First-principles data

We ran DFT-LDA on Va_Al⁰ in LiAlSe₂ (I4̄2d) (32-atom cell) and found that its net μ<sub>spin</sub> per cell is 0.998 μ_B and its highest spin magnetic moment among all atomic sites is 0.350 μ_B. When a neutral Fe<sub>Co</sub> center in CoFeGa (I4mm) (27-atom host supercell, chemical potentials taken from the elemental phases) is calculated with HSE06 hybrid DFT (remark: doubtful: it includes the strain energy of another functional's geometry), the formation energy is 0.44 eV. We ran DFT-LDA on AlCuPt<sub>2</sub> (Pmmm) and found that its N(E) within ~0.4 eV of E<sub>F</sub> is 0.236 states/eV per atom. We ran r2SCAN+rVV10 on W4Mn (I4/m) and found that its N(E) within ~0.2 eV of E<sub>F</sub> is 0.719 states/eV per atom, its spin polarisation of the electronic states near the Fermi level is 47.23 % and its highest spin magnetic moment among all atomic sites is 2.732 μ_B. When antifluorite Mg<sub>2</sub>Si is calculated with r2SCAN+rVV10, the calculated minimum direct band gap is 2.464 eV. In the lab, it shows a smallest direct gap of 2.17 eV (roughly, at 77 K, by reflectivity). We ran DFT (PBEsol) on a neutral In vacancy (next to 4 As) in In3GaAs3Sb (Amm2) (32-atom cell, from the pure elements) and found that its formation energy is 3.07 eV. We ran DFT (PBEsol) on In2FeCo9N3 (P-3m1) and found that its total magnetic moment per atom is 0.81 μB per atom. When Al<sub>6</sub>Co<sub>5</sub>Ru (Cmmm) is calculated with DFT (PBEsol), the elastic Debye temperature θ<sub>D</sub> is 645.5 K. We ran HSE06+D3(BJ) on an As<sub>Se</sub> center (site 3 of 5) in Hf<sub>2</sub>Se<sub>10</sub>Zr<sub>3</sub> (P-1) (on 1 of 20 sublattice sites) and found that its calculated largest spacing between adjacent energy levels near the Fermi level is 0.744 eV and its calculated energy separation between the highest filled and lowest empty states is 0.000 eV. We ran DFT (PBEsol) on Au<sub>3</sub>Sn<sub>4</sub> (C2/m) and found that its lowest zone-centre optic mode frequency (negative when imaginary) is 29.84 cm-1. When BeCdHg<sub>3</sub>STe<sub>4</sub> (Pm) is calculated with DFT (PBEsol), the calculated bandgap energy is 0.00 eV. When a S<sub>O</sub> center in BaCa<sub>2</sub>OSb<sub>2</sub>Sr (I4mm) (on 1 of 5 sublattice sites) is calculated with r2SCAN meta-GGA, the calculated largest spacing between adjacent energy levels near the Fermi level is 1.021 eV and the calculated energy separation between the highest filled and lowest empty states is 1.021 eV. When a Re<sub>Pd</sub> center (site 1 of 2) in alpha-NbPd<sub>3</sub> (on 1 of 27 sublattice sites) is calculated with PET-OMat-S (machine-learned potential), the substitution energy E<sub>sub</sub> is 1.19 eV. When a (010) slab of Ag<sub>2</sub>Cr<sub>2</sub>MnS<sub>6</sub> (C2/m) (15.4 Å thick film) is calculated with HSE06 hybrid DFT, the calculated bandgap energy is 0.88 eV. We ran DFT (PBEsol) on a neutral H<sub>i</sub> center in AgBa<sub>2</sub>Pd<sub>3</sub>Sb<sub>4</sub> (P-4m2) (30-atom host supercell, chemical potentials taken from the elemental phases) and found that its formation energy is 0.14 eV. When a (100) slab of Cu<sub>4</sub>YZn<sub>2</sub> (I4/mmm) (15.9 Å thick film) is calculated with HISS, the E<sub>vac</sub> − E<sub>F</sub> is 4.05 eV.